## titanium selenide TiSe (Pnma, #62), biaxially strained by -3.6% in the (001) plane, cell otherwise fixed
GAM results
calculated energy band gap: 0.0 eV

## Mg2ZnS2Te (P3m1)
MVS results
calculated energy band gap: 0.2 eV

## Pb3Nb2ZrO9 (P-3m1)
HSE results
calculated energy band gap: 0.0 eV

## GeBr4 (C2/c), at 8 GPa
HSE12s results
calculated energy band gap: 3.8 eV

## Zn$_8$S$_5$Se$_2$Te (P3m1, #156), biaxial ε$_∥$ = -0.75%, (0001) plane
AM05 results
calculated energy band gap: 0.2 eV

## C$_8$H$_6$Se$_2$ (P2$_1$/c, #14), in the unit cell of C$_8$H$_6$S$_2$
PBE0 results
calculated energy band gap: 3.7 eV

## titanium ruthenium carbide Ti$_3$Ru$_3$C$_4$ (P3m1, #156)
HSE03 results
calculated energy band gap: 0.4 eV

## nickel platinum germanide NiPtGe$_2$ (P2$_1$/m, #11)
HISS+SOC results
calculated energy band gap: 0.0 eV

## Ti$_3$Si$_4$C$_7$ (R3m, #160), biaxial ε$_∥$ = +0.8%, (0001) plane
HLE16 results
calculated energy band gap: 1.3 eV

## Hf-Zr-Ti-Mn compound HfZrTi$_6$Mn$_4$ (I4/mmm, #139), at 20 GPa
GGA-PBEsol results
calculated energy band gap: 0.0 eV

## MgIn$_2$Se$_2$Te$_2$ (C2, #5)
GW (G0W0 from HSE06) results
calculated energy band gap: 2.3 eV

## yttrium titanium germanide YTi$_2$Ge$_4$ (Immm, #71), in the unit cell of YSc$_2$Ge$_4$
HSE results
calculated energy band gap: 0.0 eV

## Hf-Au-Cu-In compound HfAuCuIn (F$\bar{4}$3m, #216)
HSE results
calculated energy band gap: 0.0 eV

## C$_5$H$_5$Cl$_3$Ti (P2$_1$/m, #11), at 2 GPa
DD-RSH-CAM results
calculated energy band gap: 5.3 eV

## aluminum nickel oxide AlNiO$_3$ (R3c, #161)
HSE12s results
calculated energy band gap: 0.0 eV

## chalcopyrite CuBSe$_2$, at 6 GPa
GGA-PBEsol results
calculated energy band gap: 1.2 eV

## CuSiS$_2$Se (C2/m, #12)
HSE results
calculated energy band gap: 0.0 eV

## AuGaSSe (P3m1)
r2SCAN+D3(BJ) results
calculated energy band gap: 0.0 eV

## Pd (Im-3m)
PBEsol+DMFT results
calculated energy band gap: 0.0 eV
experiment: Pd (phase not stated): band gap = 0 eV (a metal, no gap)

## Ag-In compound AgIn$_8$ (I4/mmm, #139), at 6 GPa
r²SCAN results
calculated energy band gap: 0.0 eV

## La$_2$Zr$_2$O$_7$ pyrochlore
optB88-vdW results
calculated energy band gap: 4.1 eV

## rubidium potassium zinc telluride RbKZnTe (F$\bar{4}$3m, #216)
optB88-vdW results
calculated energy band gap: 1.8 eV

## AsTe (Cmcm, #63)
HSE results
calculated energy band gap: 0.0 eV

## Sr-Ag-Mg-In compound Sr$_{12}$Ag$_2$MgIn (Cmmm, #65)
HSE results
calculated energy band gap: 0.0 eV

## Cs-Mg-Bi compound CsMg$_4$Bi$_3$ (P4/mmm, #123)
optB86b-vdW results
calculated energy band gap: 0.8 eV

## GeC (P3m1, #156), at 6 GPa
r²SCAN results
calculated energy band gap: 2.2 eV

## 3R-MoS2 (R3m), +3% shear strain between [1-100] and [0001]
v2-sregTM results
calculated energy band gap: 1.0 eV

## yttrium manganese zinc nitride Y$_3$Mn$_3$Zn$_2$N$_2$ (R$\bar{3}$m, #166)
HSE results
calculated energy band gap: 0.0 eV

## SrMg2Hg6 (Immm)
r²SCAN results
calculated energy band gap: 0.0 eV

## tin oxide Sn$_3$O$_4$ (P2$_1$/c, #14), uniaxially strained by +1.5% along [001]
LAK results
calculated energy band gap: 2.1 eV
experiment: Sn3O4 (P21/c): band gap = 2.46 eV (powder, nanostructure, UV-vis diffuse reflectance)

## Ti$_2$N$_2$S (Cmc2$_1$, #36)
GW (G0W0 from r2SCAN) results
remark: doubtful: the step to a band edge, which was taken from another method's bands, may not hold here
calculated energy band gap: 2.7 eV

## tantalum vanadium silicide TaVSi$_2$ (R$\bar{3}$m, #166)
r²SCAN results
calculated energy band gap: 0.0 eV